Relaxed structures from a DFT study of interstitial Cr in BaTiO3 (R3m)

They can include metastable forms and reference structures, such as a clean host or a free molecule. Learned potentials proposed many of the starting structures, and made any amorphous part.

A periodic cell (Ba26CrO78Ti26, charge +3, atomic moments summing to 2.7 μB), relaxed in r2SCAN with forces of up to 0.13 eV/Å left:
131
Lattice="-2.8399 11.4772 -4.6628 -8.5196 -1.6396 -9.3255 -5.6797 6.5584 9.3255" pbc="T T T"
O -9.936 3.97 -11.451
O -9.965 9.031 -11.541
Ti -11.348 9.758 -10.527
O -8.625 3.217 -9.28
Ba -8.497 8.195 -9.295
O -10.002 5.764 -9.188
O -11.345 8.224 -9.234
O -12.79 10.676 -9.226
O -9.897 10.681 -9.228
O -7.103 10.66 -9.205
O -14.183 13.082 -9.191
Ti -11.34 6.614 -8.196
Ti -8.513 11.469 -8.24
Ti -8.367 1.544 -8.032
Ba -8.531 4.906 -6.963
Ba -5.663 9.795 -6.978
Ba -11.336 9.853 -6.972
O -8.526 0.011 -6.93
O -9.975 2.476 -6.859
O -7.11 2.455 -6.922
O -5.68 4.855 -6.865
O -12.782 7.415 -6.902
O -9.914 7.406 -6.891
O -7.117 7.363 -6.884
O -8.487 9.807 -6.888
O -12.735 12.292 -6.869
O -9.931 12.302 -6.879
O -11.375 4.911 -6.816
Ti -5.62 3.278 -5.851
Ti -8.496 8.196 -5.908
Ti -11.327 13.108 -5.897
Ti -11.332 3.249 -5.812
Ba -11.294 6.525 -4.668
Ba -8.502 1.631 -4.605
O -5.668 1.611 -4.559
O -8.503 6.513 -4.556
Ba -5.673 6.538 -4.645
O -12.677 9.036 -4.609
O -9.907 9.037 -4.561
O -7.042 9.041 -4.561
Ba -14.157 11.449 -4.636
Ba -8.486 11.469 -4.644
O -5.642 11.508 -4.577
Ba -16.992 16.372 -4.644
O -9.901 4.095 -4.53
O -7.1 4.089 -4.548
O -4.221 4.076 -4.536
O -4.271 9.027 -4.542
O -11.316 11.449 -4.547
O -15.594 13.93 -4.547
O -12.8 13.927 -4.533
O -9.925 13.925 -4.538
Ti -8.486 4.899 -3.563
Ti -2.81 4.901 -3.591
Ti -11.263 9.858 -3.582
Ti -14.173 14.738 -3.568
Ti -5.653 9.75 -3.531
Ba -13.807 7.971 -2.606
Ba -11.324 3.248 -2.292
Ba -5.65 3.272 -2.276
Ba -8.51 8.19 -2.322
O -5.682 8.209 -2.251
Ba -2.82 8.158 -2.284
Ba -11.334 13.107 -2.298
Ba -5.677 13.13 -2.303
O -4.196 0.862 -2.227
O -8.483 3.239 -2.209
O -12.678 5.693 -2.207
O -9.906 5.715 -2.202
O -7.072 5.763 -2.234
O -4.302 5.766 -2.176
O -11.274 8.125 -2.216
O -12.801 10.648 -2.215
O -9.91 10.658 -2.228
O -7.117 10.682 -2.229
O -4.217 10.678 -2.227
O -14.215 13.045 -2.218
O -8.527 13.088 -2.219
O -12.756 15.56 -2.203
O -2.731 3.326 -2.126
Ti -2.815 1.472 -1.169
Ti -11.253 6.496 -1.209
Ti -5.718 6.55 -1.235
Ti -14.056 11.533 -1.164
Ti -8.494 11.452 -1.232
Cr -1.398 4.072 -1.042
O -1.412 2.568 0.047
Ba -8.496 4.894 0.04
Ba -11.332 9.802 0.018
Ba -5.679 9.84 0.008
Ba -8.504 14.722 0.023
O -4.301 2.501 0.141
O -11.336 4.876 0.126
O -5.763 4.909 0.137
O -12.808 7.392 0.128
O -9.909 7.366 0.125
O -7.13 7.404 0.097
O -4.271 7.479 0.141
O -8.526 9.805 0.102
O -12.796 12.24 0.099
O -9.98 12.283 0.125
O -7.07 12.306 0.104
O -11.365 14.679 0.133
Ba -3.235 5.145 0.364
Ti -5.717 3.215 1.139
Ti -8.498 8.189 1.095
Ti -11.299 13.119 1.148
Ti -5.652 13.096 1.095
Ba -8.498 11.457 2.334
Ba -11.307 6.522 2.371
Ba -5.721 6.571 2.398
O -7.067 9.028 2.425
O -5.676 11.447 2.426
O -9.92 13.907 2.447
O -7.134 4.081 2.466
O -4.256 4.112 2.514
O -8.505 6.515 2.457
O -9.968 9.02 2.454
O -7.122 13.927 2.463
O -8.516 16.341 2.452
Ti -8.513 4.9 3.437
Ti -5.651 9.839 3.381
Ti -8.473 14.745 3.439
O -5.643 8.09 4.721
Ba -8.481 8.169 4.691
O -7.058 5.703 4.787
O -4.259 5.699 4.814
O -7.096 10.65 4.784
O -8.493 13.062 4.808
Ti -5.649 6.471 5.762
O -7.094 7.388 7.108

A periodic cell (Ba12CrO36Ti12, charge +4, atomic moments summing to 1.8 μB), relaxed in r2SCAN with forces of up to 0.21 eV/Å left:
61
Lattice="-5.6797 6.5584 -4.6628 2.8399 8.198 4.6628 5.6797 6.5584 -4.6628" pbc="T T T"
O 0.023 14.622 -6.956
Ba 0.117 9.865 -6.876
O -1.359 12.215 -6.933
O 1.486 12.277 -6.825
Ti -0.133 13.098 -5.877
Ti -2.841 8.125 -5.436
O -4.258 8.987 -4.675
O 4.304 8.974 -4.669
O 2.91 6.497 -4.591
O 1.388 9.024 -4.563
Ba -2.808 11.435 -4.649
Ba 2.819 11.473 -4.63
O 4.238 13.923 -4.601
Ba 0.126 6.5 -4.489
O -1.453 9.034 -4.502
O 0 11.451 -4.51
O -2.844 6.555 -4.432
O 1.164 14.335 -4.201
O 2.559 16.345 -4.212
Ti 5.612 9.894 -3.648
Ti 0.067 9.815 -3.52
Ti -2.924 4.898 -3.382
Ti 3.136 14.663 -3.372
Cr 0.846 15.876 -3.172
O 4.237 10.628 -2.514
O 0.322 17.586 -2.546
Ba 2.817 8.161 -2.382
Ba 5.753 13.088 -2.352
O -0.915 15.476 -2.369
O -2.751 3.216 -2.255
O -4.217 10.64 -2.323
O -2.796 13.062 -2.274
O 2.868 13.057 -2.291
O 4.408 15.504 -2.269
O -1.339 5.683 -2.236
O 1.49 5.651 -2.23
O 0.039 8.118 -2.227
O 1.422 10.63 -2.243
Ba -0.059 12.987 -2.222
Ba -2.862 8.198 -2.134
O -1.481 10.603 -2.107
O 1.702 15.424 -1.815
Ti 0.048 6.484 -1.277
Ti -2.884 11.496 -1.247
Ti 2.66 11.553 -1.156
Ti 5.846 16.377 -1.24
Ba 5.351 9.988 -0.547
O 0.048 4.862 0.019
O 4.197 7.349 -0.032
Ba 0.004 9.832 0.019
O 2.815 9.793 0.049
O 1.456 12.28 0.029
O 4.302 12.307 0.041
O 7.097 12.315 -0.02
Ba -2.805 14.704 0.026
O 1.452 7.363 0.095
O -1.372 12.313 0.177
Ti 2.821 8.141 1.015
Ti 5.752 13.089 1.014
Ba 2.961 11.416 2.288
O 1.529 9.008 2.413

A periodic cell (Ba12CrO36Ti12, charge +4, atomic moments summing to 1.8 μB), relaxed in r2SCAN with forces of up to 0.31 eV/Å left:
61
Lattice="-5.6797 6.5584 -4.6628 2.8399 8.198 4.6628 5.6797 6.5584 -4.6628" pbc="T T T"
O 2.817 9.837 -6.981
Ba 0.005 9.887 -6.974
O -2.782 9.717 -6.863
O 1.214 12.343 -6.941
O 1.41 17.191 -6.947
Ti 0.008 13.25 -5.878
Ti -2.713 8.229 -5.809
O 4.271 9.032 -4.825
O 1.378 9.103 -4.658
Ba 2.733 11.583 -4.685
O 1.204 13.946 -4.659
O -2.881 6.507 -4.58
Ba 0.05 6.627 -4.564
O 2.795 6.551 -4.585
O -4.27 9.017 -4.587
O -0.096 11.485 -4.615
O 4.219 13.944 -4.645
O 2.798 16.353 -4.567
O -1.397 8.922 -4.525
O 1.405 18.903 -4.528
Ba -2.748 11.223 -4.422
Ti 0.09 10.016 -3.574
Ti 5.884 9.875 -3.474
Ti 2.879 14.911 -3.38
Ba 3.088 8.793 -2.719
O -1.436 15.513 -2.356
Ba 0.035 3.261 -2.313
O -1.454 5.777 -2.27
Ba -2.873 8.185 -2.27
O 5.646 8.26 -2.327
O 1.376 10.724 -2.35
Ba 5.719 13.142 -2.253
Ba 0.011 13.16 -2.316
O 2.818 13.154 -2.262
O 4.225 15.589 -2.322
O 3.86 5.957 -2.17
O -1.395 10.547 -2.214
O 4.275 10.86 -2.22
O -2.782 13.003 -2.189
O 1.431 15.549 -2.239
O 1.45 5.463 -2.065
O 0.724 7.793 -1.979
Cr 2.278 6.851 -1.32
Ti 5.755 16.513 -1.262
Ti 2.919 11.65 -1.171
Ti -2.716 11.514 -1.134
Ti -0.268 6.396 -0.991
O 3.852 7.34 -0.198
Ba 0.014 0.034 -0.013
Ba 0.053 9.816 -0.03
Ba 5.694 9.899 0.038
O -0.091 4.873 0.088
O 2.797 9.812 0.05
O -1.41 12.252 0.067
O 1.387 12.341 0.054
O 4.218 12.345 0.095
O 1.437 7.093 0.242
Ti 0.035 13.11 1.049
Ti 5.711 13.179 1.071
Ti 2.866 8.354 1.205
O 1.381 8.996 2.321

A periodic cell (Ba12CrO36Ti12, charge +4, atomic moments summing to 1.8 μB), relaxed in r2SCAN with forces of up to 0.31 eV/Å left:
61
Lattice="-5.6797 6.5584 -4.6628 2.8399 8.198 4.6628 5.6797 6.5584 -4.6628" pbc="T T T"
Ba 0.25 12.864 -8.631
Ba -0.021 9.825 -6.87
O 2.849 9.833 -6.93
O 1.458 17.286 -6.921
O -2.845 9.792 -6.842
O -1.376 12.3 -6.792
O 0.023 14.755 -6.801
O 1.461 12.279 -6.675
Ti -2.705 8.295 -5.719
Ti 0.063 13.123 -5.672
O 4.51 8.4 -5.104
Ba -2.813 11.453 -4.66
O -1.371 9.007 -4.568
O 1.548 8.988 -4.643
Ba 2.904 11.457 -4.633
O 4.234 13.943 -4.586
Ba 0.02 16.387 -4.561
O 2.83 16.416 -4.613
O -2.827 6.477 -4.508
O -4.196 8.974 -4.456
O 0.017 11.448 -4.505
O -1.41 13.9 -4.502
O 1.42 13.947 -4.494
O 1.471 18.811 -4.538
Ti 2.882 14.625 -3.464
Ti 5.944 9.89 -3.389
Ti -0.043 9.972 -3.399
Ba 2.935 8.152 -2.491
Ba 0.076 3.442 -2.37
Ba 5.667 13.085 -2.362
O -1.386 5.718 -2.278
O 1.414 5.753 -2.342
O 0.015 8.16 -2.272
O 4.238 10.629 -2.325
O -1.422 10.704 -2.3
O 1.439 10.661 -2.287
O 2.85 13.109 -2.276
O 4.217 15.572 -2.296
Ba -2.788 8.178 -2.23
Ba -0.033 13.178 -2.21
O 1.32 15.584 -2.199
Ti 0.045 6.583 -1.306
Ti 2.911 11.406 -1.268
Ti 5.514 16.474 -1.261
Ti -2.826 11.404 -0.91
O 1.449 7.267 -0.103
O 2.872 9.789 -0.104
Ba -0.046 9.866 -0.062
O 4.327 12.254 0.031
O 5.75 14.611 -0.009
Ba 2.869 14.767 -0.015
O 0.005 4.762 0.071
O -1.416 12.237 0.061
O 1.44 12.288 0.074
Ti 2.762 8.16 0.742
Ti 5.674 13.127 1.073
Ti 0.194 13.082 1.166
O 1.257 9.072 1.936
O 4.036 9.202 2.505
O 2.643 7.052 2.58
Cr 2.479 8.787 3.126

A periodic cell (Ba26CrO78Ti26, charge +6), relaxed in r2SCAN:
131
Lattice="-2.8399 11.4772 -4.6628 -8.5196 -1.6396 -9.3255 -5.6797 6.5584 9.3255" pbc="T T T"
O -10.058 9.01 -11.565
O -9.927 4.132 -11.538
Ti -11.183 9.927 -10.324
Ba -8.484 -1.621 -9.277
Ba -8.506 8.191 -9.296
O -9.9 10.67 -9.266
O -8.486 3.223 -9.21
O -9.874 5.71 -9.197
O -11.284 8.183 -9.21
O -12.718 10.664 -9.172
O -7.106 10.682 -9.228
Ti -8.459 1.64 -8.199
Ti -8.375 11.562 -8.196
Ti -11.202 6.416 -8.134
Ti -13.953 11.506 -8.025
Ba -5.667 9.827 -7.062
O -7.059 7.349 -6.962
O -8.557 -0.074 -6.878
O -9.948 2.479 -6.891
O -7.042 2.459 -6.903
O -11.311 4.901 -6.891
Ba -8.471 4.875 -6.944
O -5.636 4.917 -6.907
O -9.872 7.356 -6.895
Ba -11.29 9.845 -6.89
O -8.508 9.787 -6.913
O -12.77 12.341 -6.931
O -9.994 12.348 -6.942
O -12.734 7.397 -6.665
Ti -5.605 3.252 -5.909
Ti -8.581 8.237 -5.854
Ti -11.278 3.215 -5.802
Ti -11.259 13.236 -5.84
Ba -8.599 11.572 -4.822
O -7.031 8.928 -4.674
O -5.676 11.455 -4.67
O -5.63 1.637 -4.614
Ba -8.451 1.66 -4.639
O -9.919 4.06 -4.573
O -4.2 4.133 -4.57
Ba -11.337 6.513 -4.599
O -8.509 6.481 -4.582
Ba -5.669 6.505 -4.627
O -9.924 9.012 -4.6
O -11.361 11.433 -4.562
Ba -14.183 11.496 -4.627
O -15.594 13.941 -4.578
O -12.816 13.954 -4.568
O -9.961 13.958 -4.614
O -7.098 4.108 -4.548
O -4.221 9.01 -4.498
O -12.784 9.053 -4.522
Ti -5.666 9.843 -3.853
Ti -8.494 4.886 -3.578
Ti -14.242 14.753 -3.576
Ti -2.815 4.944 -3.549
Ti -11.406 9.878 -3.54
O -7.501 10.619 -2.78
Ba -8.707 8.028 -2.38
O -4.278 0.837 -2.299
Ba -11.349 3.286 -2.296
Ba -5.642 3.314 -2.333
Ba -11.459 13.158 -2.349
O -8.594 13.155 -2.271
Ba -5.605 13.252 -2.346
O -8.509 3.285 -2.232
O -2.861 3.294 -2.227
O -12.784 5.738 -2.189
O -9.995 5.708 -2.21
O -7.067 5.816 -2.197
O -4.33 5.904 -2.219
O -11.389 8.145 -2.21
Ba -14.177 8.207 -2.247
Ba -2.827 8.208 -2.235
O -12.798 10.665 -2.245
O -10.023 10.672 -2.208
O -14.215 13.087 -2.211
O -12.754 15.606 -2.207
O -4.997 10.694 -2.043
O -6.115 8.584 -1.902
Cr -6.658 10.218 -1.461
Ti -2.743 1.71 -1.226
Ti -11.393 6.522 -1.23
Ti -14.198 11.473 -1.24
Ti -8.824 11.668 -1.241
Ti -5.721 6.429 -1.044
O -6.866 11.795 -0.539
O -7.99 9.71 -0.397
Ba -8.557 4.897 0.041
Ba -2.803 4.921 0.035
Ba -11.375 9.795 0.036
O -5.705 14.726 0.033
Ba -8.494 14.786 0.042
O -4.318 2.484 0.106
O -1.414 2.461 0.058
O -11.369 4.899 0.129
O -5.672 4.916 0.066
O -12.791 7.374 0.134
O -9.828 7.448 0.129
O -12.677 12.3 0.092
O -9.813 12.257 0.133
O -11.309 14.744 0.056
O -7.021 7.313 0.233
O -4.154 7.382 0.159
Ba -5.288 9.707 0.641
Ti -5.602 3.3 1.163
Ti -11.472 13.109 1.244
Ti -8.441 7.987 1.264
Ba -11.33 6.541 2.346
O -7.135 13.941 2.341
O -7.127 4.133 2.409
O -4.279 4.106 2.388
O -8.503 6.578 2.434
O -9.892 9.095 2.372
Ba -8.438 11.446 2.389
O -5.688 11.609 2.388
O -9.89 13.964 2.445
O -8.529 16.405 2.43
Ba -5.613 6.507 2.455
O -7.05 9.058 2.501
Ti -8.473 14.676 3.425
Ti -8.505 4.784 3.491
Ti -5.665 9.716 3.722
Ba -8.487 8.196 4.708
O -8.487 13.111 4.734
O -7.042 5.76 4.775
O -4.279 5.762 4.79
O -5.686 8.228 4.819
O -7.097 10.7 4.811
Ti -5.661 6.44 5.862
O -7.143 7.418 7.086

A periodic cell (Ba12CrO36Ti12, charge +1, net moment 3 μB), relaxed in HSE06:
61
Lattice="-5.6797 6.5584 -4.6628 2.8399 8.198 4.6628 5.6797 6.5584 -4.6628" pbc="T T T"
O 2.854 9.842 -6.91
O -1.435 12.248 -6.926
O 1.354 12.275 -6.885
O -2.845 9.727 -6.839
O -0.019 14.633 -6.833
Ti 0.017 13.052 -5.939
O -1.381 9.004 -4.56
O 1.409 9.04 -4.6
O 4.276 9.062 -4.571
O -0.015 11.408 -4.567
Ba 2.856 11.5 -4.637
O 4.237 13.989 -4.642
O -2.847 6.541 -4.548
O 2.853 6.525 -4.547
O -4.296 9.032 -4.533
O -1.481 13.871 -4.513
O 1.469 13.86 -4.529
O 2.787 16.301 -4.541
Ba 0.001 15.934 -4.347
Ti 0.003 9.831 -3.63
Ti 5.68 9.903 -3.617
Ti 2.845 14.759 -3.592
Ti -2.84 4.982 -3.508
Ti 2.839 5.061 -3.498
Ba 5.689 13.539 -2.621
Ba 2.796 18.01 -2.368
O 1.435 5.738 -2.285
Ba -2.87 8.237 -2.321
O 0.027 8.165 -2.266
Ba 2.873 8.257 -2.321
O -1.481 10.657 -2.26
O 1.479 10.667 -2.266
Ba -0.005 13.072 -2.277
O 2.902 13.082 -2.25
O 4.298 15.651 -2.252
O -1.338 5.774 -2.247
O 4.313 10.662 -2.223
O 7.041 10.651 -2.211
O -1.396 15.546 -2.183
O 1.4 15.535 -2.2
Ti -0.018 6.598 -1.324
Ti 5.685 16.516 -1.258
Ti -2.748 11.563 -1.218
Ti 2.746 11.557 -1.213
Ti -0.001 16.388 -1.182
Cr 5.675 11.489 -1.092
Ba 0.003 9.905 -0.06
Ba -0.001 0.026 -0.011
Ba 2.831 4.917 0.017
O 1.469 7.439 0.039
O -1.499 12.237 -0.001
O 1.496 12.245 -0.01
Ba 2.847 14.765 -0.033
O 0.018 4.903 0.08
O 2.9 9.766 0.114
O 4.327 12.286 0.076
O 7.029 12.275 0.077
Ti 2.836 8.204 1.061
Ba 2.886 11.472 2.304
O 2.781 6.524 2.424
O 1.391 9.1 2.426

A periodic cell (Ba12CrO36Ti12), relaxed in HSE06 with forces of up to 0.21 eV/Å left:
61
Lattice="-5.6797 6.5584 -4.6628 2.8399 8.198 4.6628 5.6797 6.5584 -4.6628" pbc="T T T"
Ba 0.037 9.823 -6.959
O 2.834 9.869 -6.913
O 1.398 12.345 -6.852
O 1.466 17.219 -6.865
O -2.834 9.677 -6.781
O -1.297 12.395 -6.794
O 0.005 14.755 -6.849
Ti 0.102 13.183 -5.842
Ba -0.036 6.582 -4.652
O 2.835 6.736 -4.702
Ba 2.829 11.46 -4.662
Ba -5.645 6.572 -4.644
O 4.305 9.047 -4.581
O 1.379 9.066 -4.566
O 4.234 13.943 -4.555
Ba -0.011 16.366 -4.649
O 1.564 18.763 -4.634
O -2.845 6.55 -4.533
O -4.292 9.009 -4.516
O -1.372 9.02 -4.506
O 0.008 11.458 -4.512
O -1.432 13.98 -4.499
O 1.441 13.97 -4.544
O 2.849 16.335 -4.536
Ba -2.808 11.461 -4.279
Ti 5.67 9.821 -3.598
Ti 0.02 9.856 -3.566
Ti 2.83 14.779 -3.532
Ba 5.678 13.115 -2.477
Cr 2.825 4.924 -2.269
Ba -2.838 8.219 -2.308
Ba 2.834 8.25 -2.341
O 4.212 10.648 -2.275
Ba 0.01 13.088 -2.296
O 2.827 13.079 -2.28
O 4.272 15.612 -2.278
O -1.428 5.768 -2.207
O 1.263 5.821 -2.166
O -0.013 8.179 -2.195
O 1.432 10.645 -2.228
O -1.425 10.668 -2.186
O -2.826 13.086 -2.198
O 1.415 15.549 -2.207
O -1.393 15.574 -2.174
Ti 2.877 11.478 -1.3
Ti 5.691 16.368 -1.28
Ti -0.12 6.623 -1.217
Ti -2.852 11.483 -1.168
Ti -0.007 16.271 -1.163
Ba 0.018 9.856 -0.014
O 4.113 12.212 -0.039
O 0.004 4.876 0.139
O 1.457 7.396 0.142
O 2.841 9.785 0.101
O -1.383 12.318 0.134
O 1.355 12.34 0.109
Ti 5.673 13.121 0.504
Ti 2.849 8.202 1.071
Ti 0.008 13.062 1.116
Ba 2.801 11.454 2.316
O 1.39 9.084 2.4

A periodic cell (Ba12CrO36Ti12, charge +1, net moment 1 μB), relaxed in HSE06 with forces of up to 0.13 eV/Å left:
61
Lattice="-5.6797 6.5584 -4.6628 2.8399 8.198 4.6628 5.6797 6.5584 -4.6628" pbc="T T T"
O -2.846 9.755 -6.868
O 2.849 9.829 -6.889
O -1.371 12.285 -6.89
O 1.407 12.272 -6.906
O 0.003 14.666 -6.845
Ti 0.01 13.049 -5.964
Ba 2.848 11.498 -4.666
O 2.846 6.546 -4.594
O -1.396 9.02 -4.557
O 1.4 9.042 -4.58
O 4.285 9.056 -4.559
O -0.001 11.414 -4.558
O 4.222 13.986 -4.613
O 1.447 18.783 -4.629
O -2.847 6.508 -4.529
O -4.284 9.035 -4.54
O -1.474 13.886 -4.515
O 1.481 13.881 -4.516
O 2.807 16.317 -4.547
Ba 0.008 15.929 -4.361
Ti 0.009 9.827 -3.62
Ti 5.682 9.874 -3.626
Ti 2.856 14.769 -3.602
Ti 2.841 5.006 -3.532
Ba 5.691 13.527 -2.628
Ba 2.824 18.013 -2.362
O -1.397 5.756 -2.258
Ba -2.859 8.213 -2.32
O 0 8.171 -2.264
Ba 2.863 8.225 -2.329
Ba 0.001 13.062 -2.309
O 4.295 15.641 -2.254
O 1.37 5.773 -2.245
O -1.483 10.678 -2.229
O 1.472 10.668 -2.231
O 4.312 10.682 -2.199
O 7.044 10.684 -2.198
O -2.87 13.077 -2.229
O 2.872 13.069 -2.23
O -1.386 15.561 -2.182
O 1.385 15.557 -2.188
Ti -0.006 6.574 -1.344
Ti -2.818 11.542 -1.241
Ti 2.818 11.537 -1.241
Ti 0.001 16.42 -1.202
Ti 5.688 16.479 -1.246
Cr 5.677 11.523 -1.052
Ba 0.003 9.889 -0.063
Ba 2.838 4.931 0.001
O 4.226 12.23 0.031
Ba 2.859 14.765 -0.034
Ba 8.5 14.773 -0.016
O 0.005 4.886 0.099
O 1.467 7.437 0.052
O 2.88 9.766 0.115
O -1.393 12.3 0.076
O 1.391 12.303 0.072
Ti 2.833 8.213 1.061
Ti -0.003 13.14 1.065
Ba 2.857 11.478 2.3
O 1.394 9.093 2.417

A periodic cell (Ba12CrO36Ti12, net moment 2 μB), relaxed in HSE06 with forces of up to 0.15 eV/Å left:
61
Lattice="-5.6797 6.5584 -4.6628 2.8399 8.198 4.6628 5.6797 6.5584 -4.6628" pbc="T T T"
O -2.855 9.759 -6.854
O 2.885 9.822 -6.899
O -1.375 12.284 -6.887
O 1.429 12.274 -6.908
O -0.001 14.647 -6.856
Ti -0.044 13.075 -5.924
Ti -2.873 8.248 -5.82
Ti 2.77 8.334 -5.808
O 2.842 6.547 -4.609
O -4.264 9.004 -4.572
O -1.378 9.006 -4.582
O 1.484 9.012 -4.638
O 4.296 9.026 -4.588
O 0.029 11.403 -4.579
Ba 2.837 11.514 -4.638
O -1.437 13.852 -4.554
O 4.222 13.993 -4.622
O 2.824 16.338 -4.582
O 1.393 18.77 -4.592
O -2.823 6.507 -4.526
O 1.483 13.903 -4.524
Ba -0.038 15.945 -4.329
Ti 5.679 9.904 -3.603
Ti 2.829 14.8 -3.577
Ti -2.891 4.981 -3.52
Ti 2.82 5.009 -3.517
Ti -0.098 9.895 -3.518
Ba 5.656 13.56 -2.603
O -1.401 5.756 -2.26
Ba -2.881 8.215 -2.306
O 0.023 8.162 -2.28
Ba 2.857 8.246 -2.315
O -1.344 10.605 -2.333
O 7.029 10.611 -2.295
O 4.324 10.655 -2.252
O -2.851 13.085 -2.27
Ba -0.017 13.084 -2.281
O 4.285 15.656 -2.277
Ba 2.808 18.024 -2.327
O 1.352 5.769 -2.244
O 1.493 10.659 -2.245
O 2.881 13.08 -2.242
O -1.369 15.549 -2.168
O 1.421 15.551 -2.222
Ti -0.009 6.587 -1.331
Ti -2.825 11.539 -1.18
Ti 2.769 11.569 -1.196
Cr 5.717 11.473 -1.125
Ba 2.818 4.95 0.029
O 1.454 7.416 0.034
Ba 0.005 9.909 -0.016
O 4.27 12.202 -0.01
O 1.459 12.286 0.042
Ba 2.842 14.786 -0.025
Ba 8.478 14.768 -0.018
O 0.004 4.88 0.066
O 2.897 9.747 0.098
O -1.351 12.322 0.112
Ti 2.771 8.214 1.112
O 1.474 9.036 2.346
Ba 2.833 11.467 2.307

A periodic cell (Ba12CrO36Ti12, charge +6), relaxed in DD-RSH-CAM with forces of up to 0.11 eV/Å left:
61
Lattice="-5.6797 6.5584 -4.6628 2.8399 8.198 4.6628 5.6797 6.5584 -4.6628" pbc="T T T"
O 1.529 12.301 -6.932
O 1.407 17.137 -6.903
O -1.321 11.674 -6.794
Ti 2.89 8.503 -5.836
Ti 0.374 12.883 -5.714
O 1.447 9.016 -4.692
O 1.367 13.924 -4.694
O 1.407 18.687 -4.664
O -2.783 6.593 -4.625
Ba 0.074 6.628 -4.601
O -1.383 9.061 -4.632
O 4.187 9.133 -4.604
O 0.048 11.45 -4.588
Ba 2.961 11.585 -4.642
O 2.881 16.325 -4.589
Ba -2.954 11.291 -4.516
O 3.207 6.425 -3.953
Ti -0.187 9.833 -3.586
Ti 5.631 10.011 -3.646
Ti 3.011 14.887 -3.475
Ba -2.819 8.199 -2.365
Ba -0.04 13.08 -2.35
Ba 2.986 17.891 -2.38
O -2.77 3.317 -2.266
Ba 0.009 3.346 -2.327
O 0.016 8.287 -2.288
Ba 2.565 8.849 -2.345
O -1.441 10.624 -2.34
O -2.865 12.979 -2.255
O 2.88 13.204 -2.288
Ba 5.694 13.169 -2.321
O -1.351 15.476 -2.297
O 1.414 15.567 -2.307
O 4.295 15.567 -2.31
O -1.15 5.851 -2.218
Cr 3.558 6.465 -2.232
O 5.071 7.61 -2.182
O 4.243 10.774 -2.243
O 1.456 10.913 -2.202
O 1.881 6.021 -1.993
Ti -2.915 11.427 -1.313
Ti 2.822 11.732 -1.271
Ti 0.04 16.209 -1.348
Ti -0.057 6.781 -1.133
O 3.882 7.156 -0.515
Ba 5.611 9.663 -0.097
O -1.394 7.42 0.027
Ba -0.003 9.976 -0.027
O 4.263 12.37 0.036
Ba -2.742 14.758 -0.049
O 0.039 4.953 0.082
O -1.289 12.37 0.08
O 1.473 12.419 0.073
O 1.23 2.475 0.186
O 1.364 7.516 0.184
O 2.84 9.802 0.197
Ti 5.714 12.631 0.999
Ti 0.04 13.161 0.985
Ti 2.578 8.383 1.236
O 5.582 11.328 2.296
O 1.42 9.058 2.497

A periodic cell (Ba12CrO36Ti12, charge +1, net moment 1 μB), relaxed in DD-RSH-CAM with forces of up to 0.15 eV/Å left:
61
Lattice="-5.6797 6.5584 -4.6628 2.8399 8.198 4.6628 5.6797 6.5584 -4.6628" pbc="T T T"
O -2.844 9.749 -6.854
O 2.849 9.82 -6.885
O -1.355 12.289 -6.879
O 1.407 12.272 -6.907
O 0.009 14.653 -6.841
Ti 0.019 13.045 -5.965
Ba 2.849 11.493 -4.672
O 1.438 18.772 -4.661
O 2.849 6.565 -4.597
O -1.394 9.021 -4.556
O 1.395 9.046 -4.577
O 4.29 9.056 -4.564
O 0.001 11.41 -4.556
O 4.217 13.986 -4.612
O -2.846 6.496 -4.52
O -4.287 9.036 -4.541
O -1.484 13.89 -4.512
O 1.488 13.882 -4.522
O 2.809 16.308 -4.544
Ba 0 15.929 -4.342
Ti 0.008 9.827 -3.625
Ti 5.682 9.875 -3.638
Ti 2.855 14.766 -3.606
Ti 2.842 5.013 -3.515
Ba 5.685 13.536 -2.618
Ba 2.825 18.014 -2.364
O -1.393 5.76 -2.257
Ba -2.86 8.218 -2.325
O -0.003 8.171 -2.26
Ba 2.87 8.225 -2.33
Ba 0.002 13.066 -2.309
O 4.29 15.643 -2.254
O 1.356 5.782 -2.231
O -1.482 10.681 -2.229
O 1.477 10.669 -2.231
O 4.292 10.681 -2.212
O 7.063 10.686 -2.21
O -2.864 13.08 -2.228
O 2.862 13.071 -2.234
O -1.387 15.567 -2.169
O 1.387 15.563 -2.177
Ti -0.015 6.579 -1.347
Ti 2.807 11.547 -1.244
Ti -2.805 11.552 -1.246
Ti 0.001 16.416 -1.194
Ti 5.683 16.468 -1.242
Cr 5.675 11.484 -1.081
Ba 0.001 9.898 -0.059
Ba 2.84 4.934 0.003
O 4.237 12.219 0.002
Ba 2.865 14.765 -0.032
Ba 8.501 14.774 -0.014
O 0.006 4.879 0.094
O 1.467 7.44 0.059
O 2.871 9.763 0.118
O -1.395 12.306 0.078
O 1.392 12.307 0.076
Ti 2.831 8.216 1.056
Ti -0.003 13.138 1.077
Ba 2.861 11.476 2.291
O 1.393 9.095 2.422
